With PET-MAD-S 1.6 (machine-learned potential), we obtain for Ni2In [Cmcm] (+3% uniaxial strain along [100]) a volume of 13.6 Å³ per atom. Experiment gives unstrained Ni2In (P63/mmc) a volume of 13.56 Å³/atom (diffraction).
Calculations on β′-MoO₃ with PBEsol yield a volume of 13.6 Å³ per atom. As measured, MoO3 (P21/c) has a volume of 13.34 Å³/atom (diffraction).
Calculations on Cs₃MnO₄ (cesium manganese oxide) [I-42m] with HSE06 yield a volume of 24.2 Å³ per atom.
Calculations on intermetallic Nb₂Ir₂GaBi [I-42d] with vdW-DF2 yield a volume of 21.5 Å³ per atom.
Calculations on Mg5Zr4 [I4/mmm] (-1% biaxial strain in the (110) plane) with PBEsol yield a volume of 22.0 Å³ per atom.
With SevenNet-l3i5 (machine-learned potential), we obtain for NiTe (nickel telluride) [I4/m] a volume of 19.8 Å³ per atom. Measurements on NiTe (P63/mmc) find a volume of 18.15 Å³/atom (diffraction).
Calculations on ordered Sb₀.₅P₀.₅As₂Al₂ [Imm2] (P = 2 GPa) with GFN1-xTB (tight binding) yield a volume of 22.3 Å³ per atom.
Calculations on intermetallic WCo₈ [I4/mmm] with HSE06 yield a volume of 12.2 Å³ per atom.
Calculations on ordered Hf₀.₅Ti₂.₅Sn₂ [P4/m] (under biaxial strain of +1.5% in the (001) plane) with PBEsol yield a volume of 19.6 Å³ per atom.
With PBEsol, we obtain for Fe₂S₃ (iron sulfide) [R-3c] a volume of 13.2 Å³ per atom.
Calculations on AlV₂C MAX phase (under biaxial strain of -1.6% in the (11-20) plane) with PET-MAD-S 1.6 (machine-learned potential) yield a volume of 11.5 Å³ per atom.
Calculations on Zn₃Al₃Si₂TaO₁₄ [P321] with HSE06 yield a volume of 10.7 Å³ per atom.
With BEEF-vdW, we obtain for intermetallic BaNiPb₃ [I4mm] a volume of 29.9 Å³ per atom.
With PBEsol, we obtain for In₂GaAs₃ (indium gallium arsenide) [P-4m2] a volume of 26.3 Å³ per atom.
Calculations on HfSeTe [P2₁/m] with rev-vdW-DF2 yield a volume of 27.9 Å³ per atom.
Calculations on Ti₂VSi₃C₆ [P3m1] (-1% axial strain in the [11-20] direction) with MACE-MPA-0 (machine-learned potential) yield a volume of 11.5 Å³ per atom.